First-principles data

GGA-PBEsol gives Li2ZnSi3 (space group P3m1) (remark: doubtful: it includes the strain energy of another functional's geometry) an E_form of -0.13 eV/atom.
r²SCAN+D3(BJ) gives a sheet of WMoS2Se2 (space group Pm) (1 layer) an E_form of -0.77 eV/atom.
GGA-PBE gives InGa4P3As2 (space group R3m) an E_form of -0.32 eV/atom.
LDA gives a two-dimensional crystal of In6TeSSe4 (space group Cm) (1 monolayer) (remark: doubtful: it includes the strain energy of another functional's geometry) an E_form of -0.44 eV/atom.
r²SCAN+rVV10 predicts that a two-dimensional crystal of WMoO6 (space group Pmn2_1) (1 monolayer) (remark: doubtful: it includes the strain energy of another functional's geometry) has an E_form of -2.14 eV/atom.
GGA-PBEsol gives Zn6TeS2Se3 (space group C2) an E_form of -0.65 eV/atom.
GGA-PBE predicts that B2 IrAl (space group Pm-3m) (remark: doubtful: it includes the strain energy of another functional's geometry) has an E_form of -0.93 eV/atom. As measured, IrAl (Pm-3m) has a formation enthalpy of -185.5 kJ/mol (powder, direct synthesis calorimetry).
MACE-MPA-0 (machine-learned potential) gives Sr2AuC (space group Cmcm) an E_form of 0.13 eV/atom.
PET-MAD-S 1.6 (machine-learned potential) gives RuTeSe (space group Pmn21) an E_form of -0.45 eV/atom.
GGA-PBE predicts that Ge3Si5C4 (space group Pm) has an E_form of 0.53 eV/atom.
r²SCAN predicts that Sr2HfTiO6 (space group P4mm) (remark: doubtful: it includes the strain energy of another functional's geometry) has an E_form of -3.60 eV/atom.
SCAN gives Hf3Si3N8 (space group C2) (remark: doubtful: it includes the strain energy of another functional's geometry) an E_form of -1.45 eV/atom.
PET-OMat-S (machine-learned potential) gives SnGeSe2 (space group Pmc2_1) (remark: doubtful: it includes the strain energy of another functional's geometry) an E_form of -0.32 eV/atom.
GGA-PBEsol predicts that Rb4Cl3F (space group Pm-3m) has an E_form of -2.10 eV/atom.
GGA-PBEsol predicts that Cs5RbCl6 (space group P-3m1) has an E_form of -2.02 eV/atom.
LDA gives Sc2Ti2O7 (space group C2/m) an E_form of -3.62 eV/atom.
revPBE predicts that TaSnTe4 (space group P2/m) (remark: doubtful: it includes the strain energy of another functional's geometry) has an E_form of -0.16 eV/atom.
WC predicts that Ta2W2GeSi7 (space group Cm) (remark: doubtful: it includes the strain energy of another functional's geometry) has an E_form of -0.39 eV/atom.
GGA-PBE predicts that Ga3As2Sb (space group Imm2) (remark: doubtful: it includes the strain energy of another functional's geometry) has an E_form of -0.26 eV/atom.
r²SCAN gives WMoS2Te2 (space group Cm) (remark: doubtful: it includes the strain energy of another functional's geometry) an E_form of -0.53 eV/atom.
GGA-PBEsol gives ThCd2 (space group P6/mmm) an E_form of -0.20 eV/atom.
LDA gives Sc4O3Se3 (space group R32) (remark: doubtful: it includes the strain energy of another functional's geometry) an E_form of -2.52 eV/atom.
PBE+D3(BJ) predicts that Bi2Sb2SeSTe4 (space group Cm) has an E_form of -0.23 eV/atom.
GGA-PBEsol gives Zr6CoAlGa (space group P-6) an E_form of -0.40 eV/atom.
PBE+D3(BJ) gives BiSbSeTe2 (space group C2/m) an E_form of -0.25 eV/atom.
GGA-PBEsol gives Ti3NbCN3 (space group R3m) an E_form of -1.56 eV/atom.
r²SCAN predicts that HfTi2Co3Ge2Si (space group Pm) (remark: doubtful: it includes the strain energy of another functional's geometry) has an E_form of -0.62 eV/atom.
optB88-vdW gives a two-dimensional crystal of W3Se5S an E_form of -0.55 eV/atom.
rev-vdW-DF2 predicts that BeFeCo2 (space group Fm-3m) has an E_form of -0.17 eV/atom.
r²SCAN gives CuAg3O2 (space group R-3m) an E_form of -0.26 eV/atom.
GGA-PBEsol predicts that Ag2MgGeS4 (space group Ama2) has an E_form of -0.53 eV/atom.
SCAN gives Tl2ZnI2Cl2 (space group P2_1) (remark: doubtful: it includes the strain energy of another functional's geometry) an E_form of -1.03 eV/atom.